* tetragonal Ir<sub>3</sub>Zn (#139): r2SCAN-L volume 14.3 Å³/atom
* rhombohedral CsWBr<sub>6</sub> (#166), biaxial ε<sub>∥</sub> = +1.5%, (0001) plane: SevenNet-l3i5 (machine-learned potential) volume 39.3 Å³/atom
* tetragonal BeS (#136), uniaxial strain ε = -0.5% along [001]: r2SCAN volume 15.1 Å³/atom
* cubic WN (#221), biaxial ε<sub>∥</sub> = +1%, (001) plane: PBEsol volume 11.6 Å³/atom [experiment: unstrained WN (P-6m2): volume 10.23 Å³/atom (diffraction)]